First-principles data

tetragonal ErSi2; PBEsol; ρ 6.839 g/cm3; mean nearest-neighbour (NN) spacing 2.533 Å; lattice constant a 3.959 Å; unit-cell edge length c 13.85 Å; mean distance d_avg of the 12 nearest atoms from the Er site 3.032 Å; vs observed: a = 3.937, c = 13.616 Å; ErSi2 (P6/mmm): density 7.31 g/cm³ (X-ray density)
PdNi2Ge4 [R-3m]; r2SCAN; ρ 8.034 g/cm3; mean nearest-neighbour (NN) spacing 2.428 Å; lattice constant a 3.809 Å; unit-cell edge length c 25.38 Å; mean distance d_avg of the 8 nearest atoms from the Pd site 2.607 Å
InGaO3 [Cmc2_1]; r2SCAN+D3(BJ); ρ 6.268 g/cm3; mean nearest-neighbour (NN) spacing 1.909 Å; lattice constant a 3.259 Å; unit-cell parameter b 14.71 Å; unit-cell edge length c 5.140 Å; mean first-shell distance at the O site 2.007 Å
MgCdHgSe3 [Cm]; r2SCAN; ρ 5.643 g/cm3; mean nearest-neighbour (NN) spacing 2.605 Å; lattice constant a 14.26 Å; unit-cell parameter b 4.319 Å; unit-cell edge length c 6.065 Å; lattice parameter β (conventional cell) 115.2 degrees